DFT results

## RuNi2Ga (No. 123)
DFT-PBEsol results
remark: without LO-TO splitting
ω_max(Γ): 278 cm-1

## ZrMoSi4C6 (No. 25)
mTASK results
N(E) within ~0.4 eV of E_F: 0.155 states/eV per atom

## HfAu4 (No. 87), at the lattice parameters of TiAu4
r²SCAN+SOC results
theoretical band gap: 0.0 eV

## Ti8SnGeN4O2 (Imm2), -2.4% biaxial strain in the (001) plane
DFT-r2SCAN results
maximum first-shell bond length around oxygen: 2.261 angstrom
strain along the (001) plane normal: 1.861 %

## BaIrRhO6 (P-31m)
DFT-r2SCAN results
N(E) within ~0.4 eV of E_F: 0.566 states/eV per atom
spin polarization P close to the Fermi level: -2.68 %
largest local spin magnetic moment μ_spin: 0.087 μB
energy relative to the ordered P312 structure: 19.95 meV/atom

## InGa3Al2N6 (No. 21)
mBJ results
electron effective mass m*: 0.26 m_0

## NiMgAs (No. 216)
PBEsol+DMFT results
largest lasting magnetic moment of any d shell in the paramagnetic regime: 0.075 μB
highest instantaneous on-site magnetic moment of the d electrons: 0.917 μB
m*/m_band: 1.242

## La2Ni4ZnGa3 (No. 115)
MACE-MPA-0 (machine-learned potential) results
remark: without LO-TO splitting
ω_max(Γ): 196 cm-1

## C8H10Sb2 (No. 14)
HSE06+D3(BJ) results
electron effective mass m*: 0.64 m_0

## MgCdGe2As4 (P1)
optB88-vdW results
remark: doubtful: it includes the strain energy of another functional's geometry
ΔE_f: -0.2 eV per atom

## UCu2Si2 (No. 129), (100) in-plane biaxial strain of +3%
PBEsol+SOC results
magnetization M: 0.4 μ_B/atom
experiment: unstrained UCu2Si2 (I4/mmm): saturation moment per atom 0.31 μB (single crystal, 4.2 K, magnetisation)

## Ni2AgCu5 (No. 12), (010) in-plane biaxial strain of +1%
DFT-PBEsol results
lattice parameter a: 16.87 angstrom
unit-cell parameter b: 2.545 angstrom
cell length c: 4.445 angstrom
mass density: 9.476 g/cm³
mean nearest-neighbour distance: 2.495 angstrom
smallest first-neighbour distance of copper: 2.470 angstrom

## CoPd2Zn (No. 99)
r²SCAN+SOC results
magnetization M: 0.5 μ_B/atom

## SiSn (No. 164), uniaxially strained by -1% along [11-20]
GFN1-xTB (tight binding) results
strain energy: 0.454 meV/atom
σ_uniaxial (tensile > 0): -0.592 GPa

## NiNb2O6 (No. 136)
DFT-HSE06 results
largest local spin magnetic moment μ_spin: 1.731 μB
energy relative to the ordered Cmmm structure: -37.77 meV/atom

## ZnGeP2 (No. 43)
EV93 results
absorption edge at α = 10 μm⁻¹: 2.308 eV
spectral reflectance at 589 nm: 36.81 %
index of refraction n for 589 nm light: 4.080
absorption index k at 589 nm: 0.138
index of refraction n for 193 nm light: 1.598
absorption index k at 193 nm: 2.672
experiment: ZnGeP2 (chalcopyrite, I-42d): refractive index 3.09